First-principles data

Sb2S3 (space group P21) by r2SCAN+rVV10 → average volume per atom 28 Å³/atom; vs experimental value: Sb2S3 (Pnma): volume = 24.16 Å³/atom (diffraction)
RbF (space group R3m) by r2SCAN+rVV10 → magnetic moment per atom 0.0 μB per atom